Computed values

With r2SCAN meta-GGA, we obtain for hexagonal GeMgMn (P-62m, no. 189) an incompressibility of 63 GPa. Calculations on the (001) monoclinic O4ScY surface (Cm, no. 8) with r2SCAN meta-GGA (remark: may be polar) yield a surface energy of 1.46 J m-2. Calculations on α-OSn with r2SCAN+rVV10 yield a cell volume per atom of 17.2 Å3/atom. In experiments on OSn (P4/nmm), the volume is 18.13 Å³/atom (296 K, diffraction). With r2SCAN meta-GGA, we obtain for Li4Pt3Si (R32) a density ρ of 9.39 g/cm³, an E_hull (compound itself excluded from the hull) of -37 meV atom⁻¹, a cohesive energy of the solid of 4.26 eV atom⁻¹ and a N(E_F) of 0.27 per eV per atom. Calculations on pyroxmangite (MnO3Si) (P-1, no. 2) with r2SCAN+U yield a density ρ of 3.75 g/cm³ and an E_hull (compound itself excluded from the hull) of -5 meV atom⁻¹. Experiment gives MnO3Si (rhodonite, P-1) a density of 3.752 g/cm³ (X-ray density). Calculations on orthorhombic BCMo2 (Cmcm, no. 63) with r2SCAN meta-GGA yield a density ρ of 8.63 g/cm³, an E_hull (compound itself excluded from the hull) of 63 meV atom⁻¹, a cohesive energy of the solid of 6.55 eV atom⁻¹ and a N(E_F) of 0.36 per eV per atom. When BCMo2 (Cmcm) is measured, the density is 8.74 g/cm³ (from unit cell). With r2SCAN meta-GGA, we obtain for orthorhombic MgO6Pt3 (Cmmm, no. 65) a net magnetization of 0.00 Bohr magnetons per atom. Calculations on thortveitite-type O7Sc2Si2 with HSE06 hybrid DFT yield a computed E_g (direct) of 6.58 eV. Calculations on monoclinic Co2Fe8Ga (C2/m, no. 12) with r2SCAN meta-GGA yield an E_form of -0.09 eV atom⁻¹. Calculations on orthorhombic Mn5Os3 (Cmmm, no. 65) with r2SCAN+DMFT at 600 K with a fixed double counting yield a minimum of the magnetic-ion character at the VBM and at the CBM (DMFT, 0 if gapless or if the gap is set by a wide band) of 0.00 %. Calculations on the (311) C15 CaPt2 surface with r2SCAN meta-GGA yield a surface energy of 1.42 J m-2. Calculations on Heusler GaPd2Sc with r2SCAN+rVV10 yield a net magnetization of 0.00 Bohr magnetons per atom. With r2SCAN meta-GGA, we obtain for the (331) cubic FeMgPt6 surface (Fm-3m, no. 225) a surface energy of 2.11 J m-2. Calculations on AgPtO2 (P2/m) with r2SCAN meta-GGA yield a computed band-gap energy of 0.90 eV. Calculations on cubic Co24Fe5 (I-43m, no. 217) with r2SCAN+DMFT at 600 K with a fixed double counting, paramagnetic yield an energy gap from paramagnetic DMFT of 0.0 eV, a maximum DMFT instantaneous local moment √⟨m_z²⟩ of 2.75 Bohr magnetons and a largest long-lived local moment along one axis in paramagnetic DMFT of 2.49 Bohr magnetons. Calculations on NaCaBr3 (R-3) with r2SCAN meta-GGA yield an incompressibility of 21 GPa.